DFT results

| crystal | space group | system | method | remark | result | observed |
|---|---|---|---|---|---|---|
| Al₂BrP | P4/mmm | - | SevenNet-0 (machine-learned potential) | - | lowest zone-centre optic mode frequency (negative when imaginary) -267.0 cm⁻¹ | - |
| zirconium titanium nitride Zr₂TiN₃ | P3̄m1 | - | DFT (PBEsol) | - | elastic stiffness c33 454.6 GPa; elastic stiffness c44 201.3 GPa; ν_H 0.244; isotropic aggregate V_P 8.514 km/s; aggregate shear-wave velocity V_S 4.952 km/s; Debye characteristic temperature from elastic data 736.2 K | - |
| GeMgNiO₄ | Imma | - | PBE+U | - | E_form -2.19 eV per atom | - |
| Cu-Ga compound Cu₃Ga | Pm3̄m | - | SevenNet-0 (machine-learned potential) | without LO-TO splitting | highest-frequency Γ mode without LO–TO splitting 200 cm⁻¹ | - |
| rubidium carbide RbC₈ | Fddd | uniaxial [010] strain of -1.5% | DFT (r2SCAN) | - | maximum distance from Rb to its first-shell neighbors 3.190 Å; average lateral strain 0.196 % | - |
| O₂Si | C2 | - | LAK | - | computed smallest direct gap 6.214 eV | O2Si (P42/mnm): optical gap 8.75 eV (single crystal, 290 K, optical absorption threshold) |
| Ti8C5 | R-3m | - | revPBE | - | D(E) averaged from about 0.4 eV below to about 0.4 eV above E_F 0.515 states/eV per atom | - |
| Sr2AlNbO6 | P4/mmm | - | DFT (r2SCAN) | - | volumetric mass density 5.395 g/cm^3; average nearest-neighbor distance ⟨d_NN⟩ 2.083 Å; lattice constant a 3.931 Å; unit cell dimension c 7.791 Å; mean bond length between the Al site and its 6 nearest neighbours 1.957 Å | - |
| ordered Hf₀.₅Ti₀.₅O₂ | Cm | - | DFT (PBEsol) | - | E_form -3.35 eV per atom | HfTiO4 (orthorhombic alpha-PbO2 type, disordered, Pbcn): formation enthalpy -2034 kJ/mol (powder, 298 K, oxide-melt solution calorimetry with tabulated oxide enthalpies) |
| ordered Sn₀.₁Ge₀.₉ | Imm2 | - | r2SCAN+D3(BJ) | doubtful | D(E) averaged from about 0.2 eV below to about 0.2 eV above E_F 0.008 states/eV per atom | - |
| barium titanium lead oxide Ba₂TiPbO₆ | P4/mmm | P = 2.5 GPa | MACE-MPA-0 (machine-learned potential) | - | mean atomic volume 14.5 Å^3/atom | - |
| AsBa₂NbO₆ | P4/mmm | - | MACE-MPA-0 (machine-learned potential) | - | elastic stiffness c44 59.22 GPa | - |
| In2GeSiO7 | Cm | - | HSE06@PBE | - | computed E_gap 4.24 eV | - |
| CF₃ORb | P2₁/c | - | hybrid DFT (HSE06) | - | computed smallest direct gap 8.215 eV | - |
| barium lead hafnium oxide BaPbHf₂O₆ | P4/mmm | - | GLLB-SC | - | computed smallest direct gap 6.248 eV | - |
| tin zirconium titanium oxide Sn₂ZrTiO₆ | Amm2 | - | DFT (PBEsol) | doubtful | directional harmonic mean hole mass ⟨1/m_h*⟩⁻¹ 0.549 mₑ | - |
| rhenium molybdenum oxide Re₃MoO₁₂ | P4/mmm | - | DFT (r2SCAN) | - | D(E) averaged from about 0.4 eV below to about 0.4 eV above E_F 0.190 states/eV per atom | - |
| Ta | Im3̄m | - | MS2 | - | mean atomic volume 17.6 Å^3/atom | volume 18.01 Å³/atom (diffraction) |
| CMoNbSi | P3m1 | - | DFT (PBEsol) | - | ρλ perpendicular to the c-axis 12.31 10⁻¹⁶ Ω m²; ρλ along the c-axis 11.33 10⁻¹⁶ Ω m² | - |
| As₃Ga₈P₃Sb₂ | Pm | under +1.8% shear between [001] and [010] | PET-MAD-S 1.6 (machine-learned potential) | - | E_strained − E_unstrained 0.710 meV/atom; shearing stress 0.566 GPa | - |
| B₂InP₃ | Cmcm | - | DFT (LDA) | - | D(E) averaged from about 0.4 eV below to about 0.4 eV above E_F 0.166 states/eV per atom | - |
| iron nickel phosphide Fe₃Ni₃P₂ | C2 | - | DFT (PBE) | - | lattice constant a 12.67 Å; b-axis lattice constant 4.402 Å; unit cell dimension c 8.957 Å; lattice parameter β (conventional cell) 134.8 ° | - |
| cristobalite-like BO₄P | - | - | r2SCAN0 | - | computed E_gap 10.56 eV | - |
| CaO₈Sb₂Sr₂Zn₂ | I4/mmm | - | PBE+D3(BJ) | - | mean atomic volume 14.3 Å^3/atom | - |
| silver tin bromide Ag₂SnBr₆ | Fm3̄m | - | DFT (PBE) | - | mean atomic volume 31.9 Å^3/atom | - |
| sodium lithium bismuth sulfide NaLi₂Bi₃S₆ | C2/m | under biaxial strain of -1.5% in the (010) plane | DFT (PBE) | - | m_e* 0.26 mₑ | - |
| Ba2GaTaO6 | P4/mmm | +2.4% biaxial strain in the (100) plane | MACE-MPA-0 (machine-learned potential) | - | E_strained − E_unstrained 11.92 meV/atom; direction-averaged in-plane stress σ_ip (positive for tension) 5.495 GPa | - |
| O₆Si₂Zr | C222 | - | DFT (r2SCAN) | doubtful | directional harmonic mean hole mass ⟨1/m_h*⟩⁻¹ 1.951 mₑ | - |
| lithium sodium copper sulfide LiNa₂CuS₂ | P6̄m2 | - | DFT (PBEsol) | - | lowest zone-centre optic mode frequency (negative when imaginary) 88.05 cm⁻¹ | - |
| niobium molybdenum sulfide NbMoS₄ | - | 2D sheet | DFT (LDA) | - | D(E) averaged from about 0.2 eV below to about 0.2 eV above E_F 0.451 states/eV per atom | - |
| VTi2S2Se4 | C2/m | on the lattice of VSn2S2Se4 | PBE+D3(BJ) | - | net spin moment 0.15 μB per atom | - |
| Ti-Mo-Fe compound Ti₂MoFe | P2/m | uniaxial [001] strain of -1% | DFT (PBE) | - | mean atomic volume 14.5 Å^3/atom | - |